DFT results

compound	space group	case	method	remark	highest Γ-point phonon frequency [1/cm]	experiment
Nb3Te2	I4/mmm	-1% biaxial strain in the (001) plane	HSE06+D3(BJ)	without LO-TO splitting	290	-
La3ZnO	Pm-3m	-	vdW-DF2	without LO-TO splitting	346	-
Ba2CaMoO6	C2/m	-	HISS	without LO-TO splitting	856	Ba2CaMoO6 (Fm-3m): highest zone-centre phonon 802 cm⁻¹ (powder, Raman)
ZnIn4Sb4S	R3m	-	PET-OMat-S (machine-learned potential)	without LO-TO splitting	274	-
Ru2MoMg	P4/mmm	-	PET-OMat-S (machine-learned potential)	without LO-TO splitting	334	-
PdO2	P63mc	-	rev-vdW-DF2	without LO-TO splitting	586	-
CuAu-ordered GaAlAs2	P-4m2	-	PBEsol	without LO-TO splitting	367	-
AgSbO2	C2/c	-	MACE-MPA-0 (machine-learned potential)	doubtful: it relaxed to a cell whose proportions differ from the given one's by over 8%; without LO-TO splitting	589	-
AuCuGa2Te4	I-42m	-	PBEsol	without LO-TO splitting	213	-
In3AgSr2	Cm	-	PBEsol	without LO-TO splitting	146	-
NbSi2	Cmcm	-	HSE06	without LO-TO splitting	446	-
GaCuBa	P-6m2	same cell size and shape as BaPdGa	r2SCAN	without LO-TO splitting	153	-
HfTiNS	P63mc	-	PBEsol	without LO-TO splitting	567	-
Cu3Hf	Pm-3m	same cell size and shape as VCu3	HSE06	without LO-TO splitting	216	-
CsRb2Ir3Se6	Cm	-	MACE-MPA-0 (machine-learned potential)	without LO-TO splitting	201	-
α-Cr2O3	-	-	PBEsol	not the ground state; without LO-TO splitting	601	-
PdPtSc2	Fm-3m	-	HSE06	without LO-TO splitting	256	-
ZnPb6Se7	I4/mmm	-	r2SCAN	without LO-TO splitting	223	-
MoRb2H4Br2	I4/mmm	-	r2SCAN	without LO-TO splitting	1656	-
Co2Al3	P-3m1	-	r2SCAN	without LO-TO splitting	394	-
Zn3AgIr2	Cmmm	-	r2SCAN	without LO-TO splitting	229	-
Ga12Ru3Fe	Amm2	+3.6% biaxial strain parallel to (001)	HISS	without LO-TO splitting	351	-
ordered Cd0.25Mg0.75Te	Pmm2	-	PET-OMat-S (machine-learned potential)	without LO-TO splitting	265	-
Rh3AsP	I212121	(100) in-plane biaxial strain of +2.4%, no out-of-plane cell relaxation	PET-OMat-S (machine-learned potential)	without LO-TO splitting	345	-